In the lab, ZrO2 (P21/c) shows a volume of 11.88 Å³/atom (diffraction). Within MACE-MPA-0 (machine-learned potential), anatase-type ZrO2 is found to have a mean atomic volume of 15 Å³ per atom.

CdFe2Sb2P6O24 in R-3 was studied in LDA, where its mean atomic volume equals 12 Å³ per atom.

In experiments on Cs2O (R-3m), the volume is 33.10 Å³/atom (diffraction). Within PBEsol, anti-CdCl2-type Cs2O in R-3m is found to have a mean atomic volume of 34 Å³ per atom.

Measurements on CaBr2 (Pnnm) find a volume of 32.74 Å³/atom (diffraction). Within PET-OMat-S (machine-learned potential), CaCl2-type CaBr2 in Pnnm is found to have a mean atomic volume of 34 Å³ per atom.

Within rev-vdW-DF2, the hafnium tantalum telluride HfTaTe4 in P2/m, No. 10 is found to have a mean atomic volume of 28 Å³ per atom.

Within PBE, the rubidium carbide RbC8 in P6/mmm, No. 191 is found to have a mean atomic volume of 14 Å³ per atom.

Within PBEsol, the barium lead niobium oxide BaPbNb2O6 in P4/mmm, No. 123 is found to have a mean atomic volume of 13 Å³ per atom.

Experiment gives SnS (Pnma) a volume of 24.19 Å³/atom (diffraction). α-SnS in Pnma was studied in PBE, where its mean atomic volume equals 25 Å³ per atom.

Within PET-OMat-S (machine-learned potential), ordered Cd0.5Zn0.5Se in P3m1, No. 156 is found to have a mean atomic volume of 27 Å³ per atom.

Within PBE, the vanadium aluminum antimonide VAlSb in P3_112, No. 151 is found to have a mean atomic volume of 17 Å³ per atom.

ordered Hf0.5Ti0.5Si in Pmc2_1, No. 26 was studied in PBEsol, where its mean atomic volume equals 16 Å³ per atom.

In the lab, Al4C3 (R-3m) shows a volume of 11.42 Å³/atom (diffraction). rhombohedral Al4C3 in R-3m was studied in PET-OMat-S (machine-learned potential), where its mean atomic volume equals 12 Å³ per atom.

Experiment gives CuInSe2 (I-42d) a volume of 24.30 Å³/atom (293 K, diffraction). Within PET-OMat-S (machine-learned potential), the copper indium selenide CuInSe2 in R3m, No. 160 is found to have a mean atomic volume of 25 Å³ per atom.

Within PBE, the hafnium ruthenium bismuth arsenide Hf3Ru3BiAs2 in P3, No. 143 is found to have a mean atomic volume of 18 Å³ per atom.

Within PBE, ordered SrTe0.5Se0.5 in P4/mmm, No. 123 is found to have a mean atomic volume of 35 Å³ per atom.

Within MACE-MPA-0 (machine-learned potential), the ruthenium iridium oxide Ru3IrO8 in P2/m, No. 10 is found to have a mean atomic volume of 11 Å³ per atom.